Calculated properties

TiW in P4/nmm, #129 by DFT-r2SCAN => formation energy per atom 0.0 eV/atom
La2Ni4Ge3P in P4mm by DFT-r2SCAN (remark: metallic, and in good metals electrons carry most of the heat) => ratio of bulk modulus to shear modulus 2.05, longitudinal wave velocity 5.00 km/s, v_t 2.72 km/s, v_m 3.03 km/s, θ_D 352 K, lower limit of lattice thermal conductivity 0.88 W/m-K [measured: LaNi2P0.5Ge1.5 (alloy, I4/mmm): Debye temperature = 333.9 K (calorimetric, T^3 term of heat capacity)]
Mg₂Pd₃Sc₂ in R3̄m, #166 by DFT-r2SCAN => interband imaginary permittivity ε″ at 3 eV 7.7, interband imaginary permittivity ε″ at 5 eV 9.1
La₂Ru₂Zn₁₅ in R3̄m, #166 by DFT-r2SCAN => unscreened free-carrier plasma energy ħω_p 2.70 eV, minimum unscreened plasma energy over polarizations 2.32 eV, lowest plasmon energy ħω_pl 13.75 eV, −Re(ε)/Im(ε) at a wavelength of 633 nm 0.45, solar absorptance α_s (opaque) 34 %, light transmittance τ_v of a 10 nm layer 21 %